DFT results

At the r2SCAN meta-GGA level, NaAuSe in P63/mmc shows an energy of formation of -0.64 eV per atom. According to r2SCAN meta-GGA, monoclinic Ru2GaBi in P21 has a volume of 16.8 Å³ per atom. According to MACE-MPA-0+D3(BJ) (machine-learned potential), monoclinic Rb2GeS3 in C2/m ((100) plane strained biaxially by -1%) has a volume of 30.0 Å³ per atom. Experimentally, unstrained Rb2GeS3 (C2/m) has a volume of 30.40 Å³/atom (296 K, diffraction). According to MACE-MPA-0 (machine-learned potential), monoclinic ZrSi5N8 in Pm has a lowest optical phonon at the zone centre (negative if imaginary) of 40.10 cm⁻¹. According to AM05, hexagonal TiMoN2 in P63/mmc ((0001) plane strained biaxially by -3%) has a density of states within about 0.2 eV of the Fermi level of 0.554 states/eV per atom, an energy relative to the unstrained cell of 40.96 meV/atom and a mean in-plane stress, positive in tension of -24.13 GPa. According to PET-OMat-S (machine-learned potential), tetragonal VNb2GeSi5 in I4mm has an energy of formation of -0.36 eV per atom. At the HSE06@PBE level, Ruddlesden-Popper strontium orthostannate in I4/mmm ((110) plane strained biaxially by +0.8%) shows a calculated band gap of 4.38 eV. In the lab, unstrained Sr2SnO4 (Cmce) shows an optical gap of 4.6 eV (roughly, at an unstated temperature, by optical absorption). At the DFT (PBEsol) level, tetragonal Ag3In2Sn in P4/mmm (uniaxially strained by +0.75% along [100]) shows a volume of 20.2 Å³ per atom.